First-principles data

trigonal Al3Ga5N8 (P3m1, trigonal) | DD-RSH-CAM | calculated Eg^dir: 4.440 eV
trigonal K2CsF3 (P-3m1, trigonal) | HSE06 | calculated Eg^dir: 7.908 eV
InSbGeSe4 (R3m) | EV93 | calculated Eg^dir: 0.830 eV
orthorhombic SnCu2Te3 (Imm2, orthorhombic), (010) plane strained biaxially by +1% | HSE06 (remark: doubtful) | calculated Eg^dir: 0.276 eV
Sb2O5 (Fdd2) | HSE06 | calculated Eg^dir: 2.842 eV
tetragonal potassium oxide (P42/mnm, tetragonal) | WC | calculated Eg^dir: 0.777 eV
triclinic Nb2O2IBr3 (P1, triclinic), ε_[010] = +3%, uniaxial | HSE06+D3(BJ) | calculated Eg^dir: 1.889 eV | total energy per atom referenced to zero strain: 6.609 meV atom⁻¹ | axial stress under uniaxial loading (tensile positive): 3.037 GPa
orthorhombic Mg3S2Se (Immm, orthorhombic) | evGW0@r2SCAN | calculated Eg^dir: 3.921 eV
rhombohedral magnesium germanium nitride (R3m, rhombohedral) | WC | calculated Eg^dir: 0.239 eV; vs experiment: MgGeN2 (Pna21): band gap = 4.28 eV (film, optical transmittance)
B-V2O5 (C2/c), +1.5% shear strain between [001] and [010] | evGW0@PBEsol | calculated Eg^dir: 3.332 eV; vs experiment: unstrained V2O5 (Pmmn): smallest direct gap = 2.3 eV (powder, diffuse reflectance)
monoclinic Hf2In2O7 (C2/m, monoclinic) | GW (G₀W₀@r2SCAN) | calculated Eg^dir: 4.372 eV
rhombohedral B2NP (R3m, rhombohedral) | TPSS | calculated Eg^dir: 1.438 eV
rhombohedral ZrCaN2 (R-3m, rhombohedral), (0001) plane strained biaxially by +1% | HSE06 | calculated Eg^dir: 2.173 eV
tetragonal ZnHgSe2 (I-42d, tetragonal), at a pressure of 4.5 GPa | HSE06 | calculated Eg^dir: 1.127 eV
zinc-blende ZnS, +2.25% [110]/[001] shear strain | HSE06 | calculated Eg^dir: 3.228 eV | total energy per atom referenced to zero strain: 1.517 meV atom⁻¹ | shear stress component: 1.081 GPa; vs experiment: unstrained ZnS (zincblende, F-43m): band gap = 3.8 eV (direct)
trigonal Pd2ZrO6 (P-31m, trigonal), ε_[1-100] = +1%, uniaxial | WC | calculated Eg^dir: 1.150 eV